Computed values

Within GLLB-SC, vacancy-ordered double perovskite Cs$_2$SnCl$_6$ (+1% (001) biaxial strain) is found to have a calculated bandgap of 5.0 eV. In experiments on unstrained Cs2SnCl6 (Fm-3m), the optical gap is 4.53 eV (powder, diffuse reflectance). SnSi5 (I-4m2) (on the lattice of GeSi5) was studied in PBEsol, where its average distance from each atom to its closest neighbor equals 2.340 angstrom and its avg. NN distance at the Sn site (4 neighbors) equals 2.482 angstrom. Within PET-OMat-S (machine-learned potential), SnSi$_7$ (R3, #146) is found to have a lowest optical-branch frequency at the BZ center (negative for an imaginary mode) of 83.58 cm^-1. InAl2P3 (P3m1) (-3.6% biaxial strain in the (0001) plane) was studied in PBEsol (remark: without LO-TO splitting), where its top zone-centre optical mode equals 454 cm^-1. Ba3ZrTi2O9 (P-3m1) was studied in HSE06, where its calculated lowest direct bandgap equals 3.807 eV. CdHgAsI (R3m, #160) was studied in MACE-MPA-0 (machine-learned potential), where its mean atomic volume equals 35 Å3/atom. Within HSE06@PBE, Pb$_2$ZrSnO$_6$ (P4/mmm, #123) (lattice fixed to that of Ba$_2$ZrSnO$_6$) is found to have a calculated lowest direct bandgap of 3.538 eV. Within PBEsol, Na$_2$Li$_2$OTe (R$\bar{3}$m, #166) is found to have a mean atomic volume of 20 Å3/atom.